Calculated properties

| compound | symmetry | case | theory | result | measured |
|---|---|---|---|---|---|
| Mg$_3$TeSe$_2$ | Immm | - | RS-DDH | calculated smallest direct gap 1.623 eV | - |
| Mg$_3$BN$_3$ | P4/mmm | - | LDA | calculated smallest direct gap 0.506 eV | - |
| GaAl3P3As | Pm | - | HSE | calculated smallest direct gap 2.171 eV; hole mass (harmonic mean over directions) 0.286 m_e | - |
| Ga$_5$P$_3$Se$_3$ | Pmm2 | - | HSE | calculated smallest direct gap 1.720 eV | - |
| Al$_2$B$_4$As$_3$PSb$_2$ | Cm | uniaxially strained by -1.5% along [010] | HSE | calculated smallest direct gap 1.121 eV; hole mass (harmonic mean over directions) 0.267 m_e; energy relative to the unstrained cell 2.451 meV/atom; uniaxial stress, positive in tension -2.990 GPa | - |
| MgCd5S3Te3 | P3m1 | on the lattice of MgZn5S3Te3 | HSE | calculated smallest direct gap 1.075 eV | - |
| MgAg$_2$SiTe$_4$ | I-42m | uniaxially strained by -1% along [110] | M08-SO | calculated smallest direct gap 2.989 eV | - |
| Y$_4$Te$_3$S$_4$ | C2/m | - | r²SCAN | calculated smallest direct gap 1.733 eV | - |
| B2 MgO | - | - | HSE | calculated smallest direct gap 5.343 eV; hole mass (harmonic mean over directions) 1.061 m_e | MgO (magnesia, Fm-3m): band gap = 7.8 eV |
| Cu$_4$Cd$_2$HfSnS$_8$ | Amm2 | uniaxially strained by -1.6% along [100] | GGA-PBEsol | calculated smallest direct gap 0.433 eV | - |
| K$_2$NiH$_4$ | I4/mmm | - | DD-PBE0 | calculated smallest direct gap 4.719 eV | - |
| KGeP | P6$_3$mc | - | GW (G0W0 from HSE06) | calculated smallest direct gap 1.961 eV | - |
| CdS | R3m | uniaxially strained by -3% along [1-100] | LDA | calculated smallest direct gap 1.115 eV | unstrained CdS (P63mc): band gap = 2.42 eV (bulk) |
| C6Cl6 | P21/c | - | TPSSh | calculated smallest direct gap 4.170 eV | - |
| Ba$_2$AlSnAs | P2$_1$/m | - | ωB97X | calculated smallest direct gap 4.810 eV | - |
| CaPbTi$_2$O$_6$ | P4mm | - | r²SCAN0 | calculated smallest direct gap 5.489 eV | - |
| Bi$_2$AlS$_4$I | C2/m | - | HSE | calculated smallest direct gap 2.307 eV | - |
| Al5P4Sb | R3m | +0.75% uniaxial strain along [0001] | HSE03 | calculated smallest direct gap 1.291 eV | - |
| MgCd$_2$Zn$_3$S$_6$ | P3m1 | +2% (11-20) biaxial strain | GGA-PBEsol | calculated smallest direct gap 1.210 eV | - |
| CdAuF5 | P-1 | -1.5% biaxial strain in the (001) plane | CAM-B3LYP | calculated smallest direct gap 7.879 eV | - |
| Sc$_2$VPO$_8$ | I-4m2 | under 1.5 GPa pressure | HSE | calculated smallest direct gap 4.542 eV; hole mass (harmonic mean over directions) 5.345 m_e | ScV0.5P0.5O4 (alloy, I41/amd) at ambient pressure: band gap = 3.46 eV (295 K, diffuse reflectance) |
| TiSnPtSe$_6$ | P312 | - | B3LYP | calculated smallest direct gap 1.460 eV | - |
| MgCd$_6$Te$_7$ | R3m | - | LMBJ | calculated smallest direct gap 1.826 eV | - |
| AuCoO$_2$ | P6$_3$/mmc | uniaxially strained by -1.5% along [0001] | MS-PBEl | calculated smallest direct gap 1.249 eV | - |